A sheet of HfTeSe4 [P2/m] (2 layers) was studied in vdW-DF2, where its ionization potential equals 5.93 eV.
Within HSE06, P substituting for N in Ti3Ga2N [P4132] (1 in 4) is found to have a substitution energy of 1.54 eV.
A neutral Ta-site vacancy in TaSrNO2 [P4mm] (30-atom simulation cell, with respect to the elemental phases) was studied in SevenNet-0 (machine-learned potential), where its ΔEf equals 12.48 eV.
Experiment gives Ag (Fm-3m) a band gap of 0 eV (a metal, no gap). Within r2SCAN+SOC, metallic silver (Ag) is found to have a calculated energy gap of 0.00 eV.
Within HSEsol, V6TeSe [Pm-3] is found to have an electronic DOS in a window of about ±0.4 eV centered on the Fermi energy of 0.440 states/eV per atom.
In experiments on MgS (Fm-3m), the electronic permittivity is 5.1 (rock salt) and the refractive index is 2.271 (B1, at 589 nm). rock-salt MgS [Fm-3m] was studied in PBEsol, where its average ε∞ equals 5.479, its directionally averaged long-wavelength refractive index equals 2.341 and its birefringence n∥ − n⊥ relative to the optic axis equals 0.000.
A (110)-oriented surface of Zn3NbTi2 [P4/mmm] (6.0 Å slab) was studied in LDA (remark: doubtful: it includes the strain energy of another functional's geometry), where its surface energy σ equals 2.16 J m-2.
Within GFN1-xTB (tight binding), a neutral Si-site vacancy (site 2 of 4) in Ge7Si4C3 [R3m] (cell size N_atoms = 42) is found to have an electronic DOS in a window of about ±0.4 eV centered on the Fermi energy of 0.189 states/eV per atom.